First-principles data

| compound | space group | case | functional | remark | result | measured |
|---|---|---|---|---|---|---|
| Al2Mo(010) slab | Cmmm | 18.2 Å thick film | r2SCAN | doubtful: it includes the strain energy of another functional's geometry | surface formation energy 2.0 J m⁻² | - |
| Mn2CsP2(101) slab | I4/mmm | 7.4 Å thick film | PBE | - | E_vac − E_F 3.6 eV | - |
| fluorite-type platinum dialuminide | Fm-3m | - | rev-vdW-DF2 | - | E_f -0.9 eV per atom | formation enthalpy = -252 kJ/mol (quoted from the de Boer and Pretorius compilations) |
| In3Ga2P2As3 | R3m | neutral P-on-Ga antisite (next to 4 As), 30-atom cell, from the pure elements | PBEsol+D3(BJ) | doubtful: it includes the strain energy of another functional's geometry | formation energy 2.4 eV | - |
| Pb2TlCsBr6 | Pmn21 | - | PET-OMAD-S (machine-learned potential) | - | G_Hill 6.97 GPa; VRH Young's modulus 18.30 GPa; frequency of the highest optical mode at Γ in the computed cell 142.5 cm⁻¹; ν_H 0.313; longitudinal wave velocity of the polycrystalline aggregate 2.079 km s⁻¹; transverse elastic wave velocity in the polycrystal 1.085 km s⁻¹ | - |
| Al6As2PSb3 | P31m | Se-for-Sb substitution, dopant: Se, 16.7% | PBEsol | - | a 7.162 Å; c lattice constant 6.756 Å; mean dopant–neighbour distance over the 4 closest atoms 2.551 Å; lattice volume change on a per-atom basis -1.581 % | - |
| alpha-copper indium diselenide | - | - | PET-OMAD-S (machine-learned potential) | - | B_0 60 GPa | bulk modulus = 48 GPa (chalcopyrite) |
| WNb2CN2(11-20) slab | P3m1 | 5.9 Å thick film | PBE | - | E_vac − E_F 4.2 eV | - |
| GaInO3 | Cm | - | SevenNet-0 (machine-learned potential) | - | E_f -1.7 eV per atom | - |
| Zr2SiGe | P21/m | - | PBE | - | density of states within about 0.4 eV of the Fermi energy 0.329 states/eV per atom | - |
| InHg(11-20) slab | R-3m | 11.1 Å thick film | PBE | - | surface formation energy 0.3 J m⁻² | - |
| Ruddlesden–Popper TiLaKO4 | - | - | SevenNet-0 (machine-learned potential) | - | E_f -3.0 eV per atom | - |
| WZrC2 | P-6m2 | - | r2SCAN | doubtful: it includes the strain energy of another functional's geometry | E_f -0.2 eV per atom | - |
| ordered Sn0.75Si0.25(110) slab | I-42d | 8.4 Å thick film | rev-vdW-DF2 | - | density of states within about 0.2 eV of the Fermi energy 0.423 states/eV per atom | - |
| ordered Sn0.2Si0.8C | P3m1 | Ge-for-Si substitution (site 4 of 4), substituted fraction x = 1/16 | PBEsol+D3(BJ) | doubtful: it includes the strain energy of another functional's geometry | substitutional energy 1.2 eV | - |
| ordered RuGe0.25Si0.75 | R3 | neutral Ru vacancy (next to 2 Ge, 6 Ru and 5 Si), 32-site supercell, all Δμ = 0 relative to the elemental phases | PBEsol | - | formation energy 1.3 eV | - |